open-framework Si (Si24) | spline MEAM (force field) | mean atomic volume: 21.0 Å3/atom; vs lab value: Si (Fd-3m): volume 20.02 Å³/atom (298 K, diffraction)
YAH (YAlO3), -0.8% uniaxial deformation along [1-100] | TPSS | calculated smallest valence-to-conduction band gap at the same k-point: 4.235 eV
Co2AgCu2 (R-3m), +2.4% biaxial strain in the (0001) plane, other dimensions held | GGA-PBE | average distance from each atom to its closest neighbor: 2.544 angstrom | min. Cu–1NN distance: 2.584 angstrom | maximum first-shell bond length around copper: 2.819 angstrom
zinc-blende Si0.5Ge0.5 (F-43m) | r2SCAN+SOC (remark: doubtful: it includes the strain energy of another functional's geometry) | ΔE (vs. P21 phase): 2.73 meV atom⁻¹
SrCaHf2O6 (P4/mmm) | GGA-PBE | calculated smallest valence-to-conduction band gap at the same k-point: 4.007 eV
ordered InP0.5As0.5 (P3m1) | SevenNet-l3i5 (machine-learned potential) | mean atomic volume: 28.0 Å3/atom
Pt2GeSi (Pmn21), +1.5% uniaxial strain along [010] | GGA-PBEsol | maximum first-shell bond length around germanium: 2.964 angstrom | average transverse strain: -0.564 %
Sr2HfTiO6 (Pmm2) | GGA-PBE | effective mass of electrons: 1.64 m0